Tl2Cu2SnS4 (Ibam), r2SCAN-optimized structure | mBJ | calculated band gap: 0.76 eV [observed: band gap 1.4 eV (powder)]
BaB6 (Pm-3m) | r2SCANh | calculated band gap: 0.46 eV
francisite (BiCu3O2(SeO3)2Cl) | B3LYP | calculated band gap: 3.01 eV
K3B6O10Cl (R3m) | PBE0 | calculated band gap: 7.67 eV
CdTe, structure relaxed with r2SCAN+rVV10 | LC-ωPBE | calculated band gap: 5.94 eV [observed: band gap 1.43 eV (zincblende, 298 K)]
Rb3Ta2AsS11 (Cc), structure relaxed with r2SCAN+rVV10 | an optimally tuned hybrid with spin-orbit coupling | calculated band gap: 3.29 eV [observed: optical gap 2.21 eV (powder, electronic absorption spectroscopy)]
tetragonal CsAuI3 perovskite | r2SCAN0 | calculated band gap: 2.04 eV [observed: band gap 1.31 eV (mixed-valence double perovskite, direct)]
rock-salt HoN, r2SCAN-optimized structure | B3LYP (remark: 4f levels left out) | calculated band gap: 1.36 eV [observed: HoN (Fm-3m): smallest direct gap 1.48 eV (film, optical spectroscopy)]
FeV2O4 (Fd-3m) | HSEsol | calculated band gap: 1.87 eV
BaCuSeF (P4/nmm) | HSE06+D3 | calculated band gap: 2.53 eV [observed: band gap 3.0 eV (298 K, bulk sample, undoped)]
SmBiW2O9 (Pnma) | B3LYP (remark: 4f levels left out) | calculated band gap: 4.65 eV
cubic CdIn2S4 | HSE06 | calculated band gap: 2.24 eV [observed: band gap 2.28 eV (300 K, indirect, absorption)]
Na2SrGeS4 (R3c) | RPBE | calculated band gap: 2.60 eV [observed: band gap 3.8 eV (powder, optical absorption edge)]
trigonal Te, structure relaxed with r2SCAN+rVV10 | HSE06 | calculated band gap: 0.60 eV [observed: band gap 0.34 eV (at 10 K, by optical absorption, on a single crystal)]
Cs2AgBiBr6 (Fm-3m), on the r2SCAN+rVV10 structure | G₀W₀@HSE06 | calculated band gap: 2.85 eV [observed: band gap 2.22 eV (cubic double perovskite, powder, UV-Vis absorption)]
Cu3CdTi4O12 (Im-3) | HSEsol | calculated band gap: 3.15 eV